Calculated properties

According to PBEsol, PbCd2Te3 [Cc] has a theoretical density of 6.128 g/cc, a mean nearest-neighbour distance of 2.842 Å and a ⟨d⟩ from the Pb site to its 4 NNs of 3.108 Å.
According to r2SCAN, MgZn4O5 [I4/m] has a theoretical density of 6.304 g/cc, a mean nearest-neighbour distance of 2.115 Å, a lattice parameter a of 6.732 Å, a unit-cell edge length c of 4.253 Å and a ⟨d⟩ from the Zn site to its 6 NNs of 2.132 Å.
At the r2SCAN level, AgN2P [I-42d, No. 122] shows a theoretical density of 6.280 g/cc, a mean nearest-neighbour distance of 1.831 Å, a lattice parameter a of 4.868 Å, a unit-cell edge length c of 7.447 Å and a ⟨d⟩ from the Ag site to its 4 NNs of 2.396 Å.
According to r2SCAN, AlMo [Fd-3m, No. 227] has a theoretical density of 6.852 g/cc, a mean nearest-neighbour distance of 2.685 Å, a lattice parameter a of 6.200 Å and a ⟨d⟩ from the Mo site to its 8 NNs of 2.685 Å.
According to r2SCAN, Cu4GaSc [Cmmm, No. 65] has a theoretical density of 7.247 g/cc, a mean nearest-neighbour distance of 2.511 Å, a lattice parameter a of 4.882 Å, a length of lattice vector b of 8.453 Å, a unit-cell edge length c of 4.096 Å and a ⟨d⟩ from the Sc site to its 18 NNs of 3.063 Å.
According to PBEsol, Nb3P4V [P3m1, No. 156] has a theoretical density of 6.202 g/cc, a mean nearest-neighbour distance of 2.445 Å, a lattice parameter a of 3.421 Å, a unit-cell edge length c of 11.98 Å and a ⟨d⟩ from the Nb site to its 6 NNs of 2.515 Å.
At the r2SCAN level, CTaV [R3m, No. 160] shows a theoretical density of 10.82 g/cc, a mean nearest-neighbour distance of 2.070 Å, a lattice parameter a of 3.041 Å, a unit-cell edge length c of 14.03 Å and a ⟨d⟩ from the V site to its 3 NNs of 2.016 Å.
At the PBEsol level, Cd2Hg2Se3Te [Pm, No. 6] shows a theoretical density of 6.872 g/cc, a mean nearest-neighbour distance of 2.659 Å, a lattice parameter a of 7.168 Å, a length of lattice vector b of 4.390 Å, a unit-cell edge length c of 7.607 Å and a lattice angle β of the conventional cell of 90.04 °.
At the HSE06 level, Br2ClCu2HgI [P1, No. 1] shows a theoretical density of 5.231 g/cc, a mean nearest-neighbour distance of 2.464 Å, a lattice parameter a of 5.897 Å, a length of lattice vector b of 6.005 Å, a unit-cell edge length c of 7.027 Å and an average distance between Br and its 3 nearest neighbours of 2.558 Å.
At the r2SCAN level, Ag3Te8Y3Zr [R-3m, No. 166] shows a theoretical density of 6.122 g/cc, a mean nearest-neighbour distance of 3.011 Å, a lattice parameter a of 8.666 Å, a unit-cell edge length c of 21.30 Å and a ⟨d⟩ from the Ag site to its 6 NNs of 3.052 Å.
At the r2SCAN level, InTiZr2 [P4/mmm, No. 123] shows a theoretical density of 6.700 g/cc, a mean nearest-neighbour distance of 3.044 Å, a lattice parameter a of 3.076 Å, a unit-cell edge length c of 9.038 Å and a ⟨d⟩ from the In site to its 12 NNs of 3.188 Å.
At the HSE06 level, As6Ba2Ca3Sr [R32, No. 155] shows a theoretical density of 4.210 g/cc, a mean nearest-neighbour distance of 2.848 Å, a lattice parameter a of 8.234 Å, a unit-cell edge length c of 18.78 Å, an average distance between Ba and its 6 nearest neighbours of 3.332 Å and an average distance between Sr and its 6 nearest neighbours of 3.289 Å.
At the PBEsol level, CeIrSi3 [I4mm, No. 107] shows a theoretical density of 8.081 g/cc, a mean nearest-neighbour distance of 2.492 Å, a lattice parameter a of 4.194 Å, a unit-cell edge length c of 9.732 Å and a ⟨d⟩ from the Ce site to its 17 NNs of 3.217 Å. Experimentally, CeIrSi3 (I4mm) has a = 4.247, c = 9.701 Å (polycrystal, 295 K, powder X-ray diffraction).
At the r2SCAN level, Sb2Sn2Sr [R-3m, No. 166] shows a theoretical density of 4.909 g/cc, a mean nearest-neighbour distance of 3.045 Å, a lattice parameter a of 4.440 Å, a unit-cell edge length c of 33.80 Å and a ⟨d⟩ from the Sn site to its 4 NNs of 3.214 Å.
At the r2SCAN level, Al3Rh2Ti [P4/mmm, No. 123] shows a theoretical density of 6.527 g/cc, a mean nearest-neighbour distance of 2.610 Å, a lattice parameter a of 2.944 Å, a unit-cell edge length c of 9.822 Å and a ⟨d⟩ from the Rh site to its 8 NNs of 2.570 Å.
At the r2SCAN level, Au2Br3IK6 [C2, No. 5] shows a theoretical density of 3.633 g/cc, a mean nearest-neighbour distance of 3.305 Å, a lattice parameter a of 8.226 Å, a length of lattice vector b of 14.29 Å, a unit-cell edge length c of 8.218 Å and a lattice angle β of the conventional cell of 109.6 °.